Simulation summary

We ran r2SCAN+rVV10 on a sheet of TiS2 (space group P-3m1) (2 layers) and found that its ionization potential is 6.1 eV.
When the (11-20) ordered Mg₀.₅Zn₀.₅S₀.₅Se₀.₅ surface (space group P3m1) (thickness t = 6.0 Å) is calculated with GGA-PBEsol, the ionization potential is 6.1 eV.
We ran HSE on the (110) face of aluminum arsenide (AlAs) (thickness t = 16.2 Å) and found that its ionization potential is 5.8 eV. In the lab, AlAs (F-43m) shows an ionisation energy of 6 eV.
We ran HSE06@PBE on the (10-10) 4H-silicon carbide surface (H-passivated thin film, t = 10.7 Å) and found that its ionization potential is 5.6 eV.
When the (11-20) ordered In₀.₅Al₀.₅P surface (space group P3m1) (thickness t = 10.0 Å) is calculated with HSE06@PBE, the ionization potential is 5.9 eV.
When a 2D sheet of ordered GeS₀.₅Se₀.₅ (space group P2₁/m) (2 monolayers) is calculated with PW91, the ionization potential is 4.7 eV. In experiments on GeS0.5Se0.5 (alloy, Pnma), the ionisation energy is 5.6 eV (XPS).
We ran GGA-PBEsol on the (11-20) ordered AlP₀.₂As₀.₈ surface (space group R3m) (thickness t = 8.0 Å) and found that its ionization potential is 5.3 eV.
We ran HSE06@PBE on the (110) surface of rock-salt PbTe (space group Fm-3m) (4.6 Å film) and found that its ionization potential is 4.9 eV. In the lab, PbTe (Fm-3m) shows an ionisation energy of 5 eV (photoemission threshold).
When a 2D sheet of tungsten disulfide (WS₂) (space group P6₃/mmc) (2 monolayers) is calculated with rev-vdW-DF2, the ionization potential is 5.5 eV. In experiments on WS2 (R3m), the ionisation energy is 5.74 eV (film, 1 layer).
When a 2D sheet of I-copper tungsten sulfide (space group I-42m) (number of layers: 1) is calculated with PBE+D3(BJ), the ionization potential is 5.7 eV.
When the (11-20) ScAlAs₂ surface (space group R-3m) (thickness t = 3.8 Å) is calculated with optB86b-vdW, the ionization potential is 5.0 eV.
We ran r²SCAN on the (001) wolframite-type scandium niobate surface (thickness t = 10.1 Å) and found that its ionization potential is 7.0 eV.
When a 2D sheet of lead tetrafluoride (PbF₄) (space group I4/mmm) (number of layers: 1) is calculated with r2SCAN+rVV10, the ionization potential is 11.1 eV.
We ran r²SCAN on a 2D sheet of ordered W₀.₅Mo₀.₅SSe (space group Cm) (number of layers: 1) and found that its ionization potential is 5.7 eV.
We ran GGA-PBEsol on the (010) MgZn₂O₃ surface (space group Imm2) (thickness t = 9.7 Å) and found that its ionization potential is 6.2 eV.
We ran r²SCAN on the (010) ordered Al₀.₇₅In₀.₂₅N surface (space group Cm) (thickness t = 4.8 Å) and found that its ionization potential is 5.4 eV.
When the (0001) ilmenite lithium niobate surface (thickness t = 9.5 Å) is calculated with GGA-PBEsol, the ionization potential is 6.8 eV.
We ran GGA-PBEsol on the (100) Al₃As₂Sb surface (space group Imm2) (thickness t = 8.3 Å) and found that its ionization potential is 5.2 eV.
We ran AM05 on the (0001) face of lutetium sulfide (Lu₂S₃) (space group R-3c) (thickness t = 9.0 Å) and found that its ionization potential is 6.8 eV.
When the (11-20) ScAuGe surface (space group P6₃mc) (thickness t = 8.7 Å) is calculated with GGA-PBEsol, the ionization potential is 4.2 eV.
When the (100) orthorhombic lanthanum scandate surface (thickness t = 11.5 Å) is calculated with r2SCAN+D3(BJ), the ionization potential is 5.8 eV.
We ran GGA-PBE on the neutral Ge vacancy in a sheet of germanium monosulfide (GeS) (32-site supercell) and found that its ionization potential is 5.2 eV.
When a 2D sheet of ordered GeS₀.₂₅Te₀.₆₂₅Se₀.₁₂₅ is calculated with GGA-PBEsol (remark: doubtful), the ionization potential is 4.1 eV.
We ran r²SCAN on a sheet of 2H-WSSe (space group P63mc) (1 layer) (remark: doubtful) and found that its ionization potential is 6.0 eV.